Compound & Space group & System & Method & Remark & Result & expt. \\
\hline
Bi2 S1 Te2 & R$\bar{3}$m, No. 166 & +0.8% biaxial strain in the (0001) plane & PBE+D3(BJ) & - & energy relative to the unstrained cell 0.808 meV/atom; mean in-plane stress, positive in tension 0.571 GPa & - \\
LaTiAl4 & P6/mmm & +4.5% uniaxial strain along [11-20] & PET-MAD-S 1.6 (machine-learned potential) & - & lowest optical phonon at the zone centre (negative if imaginary) 110.3 cm⁻¹ & - \\
C1 In1 Mn3 & Pm$\bar{3}$m, No. 221 & spins alternating (111) planes & DFT (PBEsol) & - & density 8.287 g/cm³; mean distance to the nearest neighbour 2.094 Å & - \\
Fe1 Ni1 & Pm$\bar{3}$m, No. 221 & - & DFT (PBEsol) & - & density of states within about 0.2 eV of the Fermi level 1.570 states/eV per atom; spin polarisation near the Fermi level -81.62 %; largest spin moment on one atom 2.742 μB; energy relative to the CuPt type structure 90.95 meV/atom & Fe1 Ni1 (alloy, Fm-3m): ordered moment = 2.6 μB (for Fe, neutron diffuse scattering) \\
Cu2 Pb1 S4 Zn1 & I$\bar{4}$2m, No. 121 & - & DFT (LDA) & - & density of states within about 0.2 eV of the Fermi level 0.246 states/eV per atom; energy relative to the I-4 structure 0.96 meV/atom & - \\
In1 N3 Sc1 Y1 & Imm2, No. 44 & - & DFT (PBE) & doubtful: it includes the strain energy of another functional's geometry & formation energy -1.05 eV per atom & - \\
Ga$_2$Se$_3$ (gallium sesquiselenide) & R$\bar{3}$c, No. 167 & at 1 GPa & DFT (PBEsol) & - & density of states at the Fermi level 0.015 states/eV per atom & - \\
Cl1 N1 V1 & Cmmm, No. 65 & at 6 GPa & DFT (PBE) & - & net magnetic moment 0.17 μB per atom & - \\
CuPt-ordered GaAlAs2 & R3m & -4.5% uniaxial strain along [0001] & GFN1-xTB (tight binding) & - & volume 22.3 Å³ per atom & - \\
Cu3 O12 Sn4 & Im$\bar{3}$, No. 204 & - & DFT (PBEsol) & - & density of states within about 0.4 eV of the Fermi level 0.322 states/eV per atom; spin polarisation near the Fermi level 33.29 %; largest spin moment on one atom 0.175 μB & - \\
C6 Ta2 W3 Zr1 & Cm, No. 8 & - & PET-OMat-S (machine-learned potential) & - & lowest optical phonon at the zone centre (negative if imaginary) 57.81 cm⁻¹ & - \\
Mg2SeS & P-4m2 & - & DFT (PBEsol) & - & volume 24.3 Å³ per atom & - \\
zinc-blende aluminum monophosphide & F$\bar{4}$3m, No. 216 & - & DFT (PBEsol) & - & mean electronic relative permittivity 8.299; long-wavelength refractive index (mean over directions) 2.881; birefringence (extraordinary less ordinary index) 0.000 & electronic permittivity = 7.5 (sphalerite, derived from refractive index measurements), refractive index = 3 (zincblende, 298 K) \\
Cd5 Hg3 Te8 & Pm, No. 6 & +1.5% biaxial strain in the (010) plane & DFT (LDA) & - & mean in-plane stress, positive in tension 0.959 GPa & - \\
Al2 Lu1 Ni3 & P6/mmm, No. 191 & - & DFT (PBE) & - & largest spin moment on one atom 0.000 μB & - \\
Co1 Ge1 Ni1 Si1 & Pmmm, No. 47 & at 9 GPa & DFT (PBEsol) & - & lattice constant a 2.780 Å; lattice constant b 3.978 Å; lattice constant c 3.982 Å; density 8.235 g/cm³; mean distance to the nearest neighbour 2.426 Å; shortest distance from Ge to its first shell of neighbours 2.426 Å & - \\
HfZrN2 & P-6m2 & -3% biaxial strain in the (0001) plane & PET-OMAD-S (machine-learned potential) & - & energy relative to the unstrained cell 35.04 meV/atom; mean in-plane stress, positive in tension -16.39 GPa & - \\
Hf1 Mo1 N4 W2 & P$\bar{3}$m1, No. 164 & +2.4% biaxial strain in the (11-20) plane & DFT (PBEsol) & - & density of states within about 0.2 eV of the Fermi level 0.373 states/eV per atom; energy relative to the unstrained cell 26.30 meV/atom; mean in-plane stress, positive in tension 16.72 GPa & - \\
InGa3Te4 & P3m1 & - & PBE+D3(BJ) & - & volume 31.1 Å³ per atom & - \\
O6 Ti1 Zn2 Zr1 & C2/m, No. 12 & +2% biaxial strain in the (001) plane & DFT (r2SCAN) & - & volume 12.7 Å³ per atom & - \\
C2 Pr1 Ru3 & P6/mmm, No. 191 & - & DFT (PBE) & - & net magnetic moment 0.29 μB per atom & - \\
LaMnAsBi & I4/mmm & - & PET-OMat-S (machine-learned potential) & - & elastic constant C44 38.49 GPa; Poisson's ratio (Hill average) 0.234; longitudinal speed of sound in a polycrystal 3.765 km/s; transverse speed of sound in a polycrystal 2.219 km/s; elastic Debye temperature 250.2 K & - \\
Li2 Mo1 O6 Ti1 & R3, No. 146 & - & DFT (PBE) & doubtful: it includes the strain energy of another functional's geometry & formation energy -2.36 eV per atom & - \\
Ge1 Si1 & P2$_1$/m, No. 11 & - & DFT (LDA) & - & hole mass (harmonic mean over directions) 0.159 m_e & - \\
C7 Si1 & P$\bar{4}$3m, No. 215 & - & GW (G₀W₀@PBEsol) & - & calculated band gap 3.76 eV & - \\
Cd1 Ga4 Mg1 O8 & F$\bar{4}$3m, No. 216 & - & GFN1-xTB (tight binding) & - & volume 11.6 Å³ per atom & - \\
O6 Pb1 Sc2 Zr1 & R32, No. 155 & at 8 GPa & DFT (PBEsol) & - & volume 12.0 Å³ per atom & - \\
Ag1 K1 Te1 & P4/nmm, No. 129 & - & HSE03 & - & calculated smallest direct gap 1.439 eV & - \\
Cu1 Fe1 Ni4 S8 & F$\bar{4}$3m, No. 216 & - & PET-OMAD-S (machine-learned potential) & - & volume 14.4 Å³ per atom & - \\
C5 W1 Zr4 & R$\bar{3}$m, No. 166 & -1.5% uniaxial strain along [0001] & DFT (PBEsol) & - & lattice constant a 3.262 Å; lattice constant c 39.24 Å; density 8.385 g/cm³; mean distance to the nearest neighbour 2.279 Å; shortest distance from W to its first shell of neighbours 2.208 Å; longest distance from W to its first shell of neighbours 2.208 Å & - \\
Pd (palladium) & Fm$\bar{3}$m, No. 225 & - & DFT (PBE) & - & bulk modulus 170 GPa & bulk modulus = 189 GPa (fcc, 293 K, adiabatic) \\
Ag2 Cr5 Ge4 O14 & P1, No. 1 & - & PBE+U & - & net magnetic moment 0.16 μB per atom & - \\